Computed values

Ga3AlP2Sb2 (Fmm2, orthorhombic) by PBE+D3(BJ) (remark: doubtful: it includes the strain energy of another functional's geometry) → enthalpy of formation -0.21 eV/atom
tetragonal GeO2, ε_[001] = -1%, uniaxial by LDA → minimum optical phonon frequency ω_min at the Γ point (imaginary modes negative) 140.0 cm-1
HfN (P63/mmc, hexagonal) by PBEsol (remark: doubtful) → average vF 5.122 10⁵ m/s
HfZrO4 (Pc), at 10 GPa by GW (G0W0@PBE) → theoretical minimum direct band gap 5.894 eV
Ca2SiO4 (P63mc, hexagonal) by LDA (remark: doubtful: it includes the strain energy of another functional's geometry) → enthalpy of formation -3.21 eV/atom [observed: Ca2SiO4 (phase not stated): formation enthalpy = -2307.5 kJ/mol (single crystal, 298 K)]
CdHgSnTe4 (I-4, tetragonal) by PET-OMat-S (machine-learned potential) → enthalpy of formation -0.24 eV/atom
CdZnAl4O8 (F-43m, cubic) by MACE-MPA-0+D3(BJ) (machine-learned potential) → V/N 10.1 A^3/atom
InBN2 (P3m1, trigonal) by PBEsol (remark: doubtful: the cell is unstable against strain in DFT) → elastic stiffness constant C11 30.77 GPa, elastic stiffness constant C12 330.4 GPa, elastic stiffness constant C13 110.0 GPa, elastic stiffness constant C33 563.4 GPa, elastic stiffness constant C44 48.99 GPa
ordered Mg0.75Zn0.25O (Pm-3m, cubic) by RPBE+D3 → relative energy E_rel (reference: R-3m structure) 0.12 meV/atom
Co3Pb2 (R-3m, rhombohedral) by EAM (force field) (remark: doubtful: it relaxed to a cell whose proportions differ from the given one's by over 8%) → V/N 18.3 A^3/atom
Ba4Ti2MnO10 (I4/mmm, tetragonal) by r2SCAN → maximum atom-resolved spin moment 2.940 μB
Ga2NP (P-6m2, hexagonal) by LDA (remark: doubtful) → DOS within ~0.2 eV of EF 0.115 states/eV per atom
CdNiO2 (P3m1, trigonal), in the CdZnO2 lattice by PBE → DOS within ~0.2 eV of EF 0.477 states/eV per atom, average vF 1.779 10⁵ m/s, DOS spin polarization near EF -94.25 %, maximum atom-resolved spin moment 1.583 μB
chalcopyrite AgInS2 (I-42d) by SevenNet-l3i5 (machine-learned potential) → minimum optical phonon frequency ω_min at the Γ point (imaginary modes negative) 38.81 cm-1
fcc Ir (Fm-3m), at 8 GPa by r2SCAN → DOS within ~0.2 eV of EF 0.852 states/eV per atom, average vF 8.406 10⁵ m/s, melting temperature 2734 K [observed: Ir (fcc, Fm-3m) at ambient pressure: melting point = 2454 °C]
W4S5Se3 (Pm), Pm order with 25% unlike pairs by PET-OMat-S (machine-learned potential) (remark: doubtful: it includes the strain energy of another functional's geometry) → energy relative to the Pm ordering with 35% unlike pairs -1.719 meV/atom
Ag5PdSn2 (Pmm2, orthorhombic) by SevenNet-l3i5 (machine-learned potential) → V/N 18.9 A^3/atom
Ga4Al4NP7 (Cm, monoclinic) by GFN1-xTB (tight binding) (remark: without LO-TO splitting) → ω_max(Γ) 415 cm-1
ordered Mg0.125Zn0.875O (Pm, monoclinic), ε_[010] = +0.8%, uniaxial by LDA → directional harmonic mean hole mass ⟨1/mh*⟩⁻¹ 0.553 m₀
WMoS3Se (P3m1, trigonal), (0001) plane strained biaxially by -0.8% by GFN1-xTB (tight binding) (remark: doubtful: it relaxed to a cell whose proportions differ from the given one's by over 8%) → V/N 17.5 A^3/atom
SnPt3 (Pm-3m, cubic), in the VPt3 lattice by PET-OMat-S (machine-learned potential) → minimum optical phonon frequency ω_min at the Γ point (imaginary modes negative) 114.3 cm-1
HfS2 (Fd-3m), +2% biaxial strain in the (111) plane by PBE0@PBE → theoretical band gap 2.23 eV [observed: HfS2 (P-3m1): band gap = 2.06 eV (an indirect gap, at 20 K, by optical transmittance and thermoreflectance, on a single crystal)]
Ni3Cu3In2 (R-3m, rhombohedral) by PET-OMat-S (machine-learned potential) → V/N 13.6 A^3/atom
Ta3C2Si (P63/mmc, hexagonal), (0001) plane strained biaxially by -1.5% by PBEsol → V/N 12.5 A^3/atom
MoCu (R-3m) by PBEsol → enthalpy of formation 0.34 eV/atom
3R-WSe2, at a pressure of 3 GPa by LDA → V/N 18.5 A^3/atom [observed: WSe2 (P63/mmc) at ambient pressure: volume = 20.15 Å³/atom (diffraction)]
KScZr2O6 (Amm2, orthorhombic) by PBE → electron band mass 1.64 m₀
Ti2TaNbN4 (R3m, rhombohedral), (0001) plane strained biaxially by -0.8% by r2SCAN → DOS within ~0.2 eV of EF 0.422 states/eV per atom, E_strained − E_unstrained 1.846 meV/atom, average in-plane normal stress (+ tensile, − compressive) -3.588 GPa
orthorhombic ZnSnN2 (Pna21, orthorhombic) by PET-OMat-S (machine-learned potential) → enthalpy of formation -0.02 eV/atom
AgAu2In3 (P3m1, trigonal), in the CuAu2In3 lattice by PBEsol → DOS within ~0.2 eV of EF 0.344 states/eV per atom
ordered Cd0.5Zn0.5Te (R3m, rhombohedral) by PET-MAD-S 1.6+D3(BJ) (machine-learned potential) → V/N 31.1 A^3/atom
Hf2Ti2CN3 (Cm), -0.8% biaxial strain in the (001) plane by r2SCAN → DOS within ~0.2 eV of EF 0.342 states/eV per atom, E_strained − E_unstrained 2.631 meV/atom, average in-plane normal stress (+ tensile, − compressive) -4.809 GPa